Formula; Symmetry; Functional; Volume [Å³/atom]; observed
CuSiAsS; R3m; r2SCAN meta-GGA; 19; -
post-perovskite CaRuO3; -; r2SCAN meta-GGA; 11; CaRuO3 (Pnma): volume 11.29 Å³/atom (diffraction)
Li4UO5; I4/m; r2SCAN meta-GGA; 10; -